compound & symmetry & theory & remark & result & experiment \\
\hline
NdVO4 & I41/amd & AM05 & without LO-TO splitting & highest optical phonon frequency at Γ 879 cm-1 & highest zone-centre phonon = 871 cm⁻¹ (Raman) \\
B4 Ce1 & P4/mbm & DFT (LDA) & - & unit cell dimension a 7.079 Å; c-axis lattice parameter 4.016 Å & a = 7.21, c = 4.09 Å (D1e) \\
Ru2VGe & Fm-3m & optB86b-vdW & - & E_form -0.34 eV atom⁻¹ & - \\
tetragonal SrMoO4 & - & r2SCANh & the highest of several in any direction & long-wavelength LO phonon frequency ω_LO 935 cm-1 & - \\
Ba2 Ni1 O6 W1 & Fm-3m & DFT-PBE & in its own antiferromagnetic order & magnetization M 0.00 μ_B/atom & - \\
Bi3 Cs1 Se5 & Pnma & LAK & - & atomic volume 35.0 Å³/atom & volume = 32.86 Å³/atom (293 K, diffraction) \\
scheelite-type BaMoO4 & - & r2SCAN+D4 & - & calculated smallest valence-to-conduction band separation at the same k-point 4.51 eV & optical gap = 4.43 eV (at an unstated temperature, by optical absorption, on a single crystal) \\
I2 Mo1 & Cmce & DFT (r2SCAN) & - & atomic volume 37.9 Å³/atom & volume = 34.64 Å³/atom (diffraction) \\